Calculations on the (111) surface of La3YO6 (Ia-3) with HSE06, as a correction to r2SCAN yield an IP (HSE06, most stable facet) of 5.95 eV and an EA (HSE06) of 1.40 eV.
Calculations on ordered Hg0.2Cd0.8S (312) (I-4, #82) with HSE06, as a correction to r2SCAN+rVV10 yield an IP (HSE06, most stable facet) of 6.44 eV and an EA (HSE06) of 4.62 eV.
Calculations on wurtzite GaN (10-10) with HSE06, as a correction to r2SCAN+rVV10 yield an IP (HSE06, most stable facet) of 6.39 eV and an EA (HSE06) of 3.15 eV. Experiment gives it an electron affinity of 4.06 eV ((10-10) face, scanning tunnelling spectroscopy in vacuum). Experiment gives GaN (P63mc) an ionisation energy of 7.5 eV (p-type; sum of electron affinity and band gap).
With HSE06, as a correction to r2SCAN+rVV10, we obtain for ZnCu2SiTe2Se2 (100) (C2, #5) (remark: about 0.6 eV more on a face of like energy) an IP (HSE06, most stable facet) of 4.96 eV and an EA (HSE06) of 3.40 eV.
Calculations on the (100) surface of Na2SrSnSe4 (I-42m) with HSE06, as a correction to r2SCAN+rVV10 yield an IP (HSE06, most stable facet) of 6.67 eV and an EA (HSE06) of 3.76 eV.
With HSE06, as a correction to r2SCAN+rVV10, we obtain for the (010) surface of Li2In2GeSe6 (Cc) (remark: a learned potential puts a cut that couldn't be used 0.07 J/m² lower) an IP (HSE06, most stable facet) of 6.60 eV and an EA (HSE06) of 4.44 eV.
With HSE06, as a correction to r2SCAN+rVV10, we obtain for beta-NaFeO2-type InLiSe2 (010) an IP (HSE06, most stable facet) of 6.63 eV and an EA (HSE06) of 3.98 eV.
With HSE06, as a correction to r2SCAN+rVV10, we obtain for the (0001) surface of Na2GeTeO6 (P-31c) an IP (HSE06, most stable facet) of 5.91 eV and an EA (HSE06) of 0.72 eV.
Calculations on Ir4Ge5 (112) (P-4c2, #116) with HSE06, as a correction to r2SCAN+rVV10 yield an IP (HSE06, most stable facet) of 4.45 eV and an EA (HSE06) of 4.01 eV.
With HSE06, as a correction to r2SCAN+rVV10, we obtain for SnCdTl2Te4 (110) (I-42m, #121) (remark: about 1.0 eV more on a face of like energy) an IP (HSE06, most stable facet) of 4.04 eV and an EA (HSE06) of 3.60 eV.
With HSE06, as a correction to r2SCAN+rVV10, we obtain for SnBi2Se4 (0001) (R-3m, #166) an IP (HSE06, most stable facet) of 5.70 eV and an EA (HSE06) of 4.96 eV.
With HSE06, as a correction to r2SCAN+rVV10, we obtain for the (010) surface of YAl3N4 (Cm) an IP (HSE06, most stable facet) of 4.47 eV and an EA (HSE06) of 0.75 eV.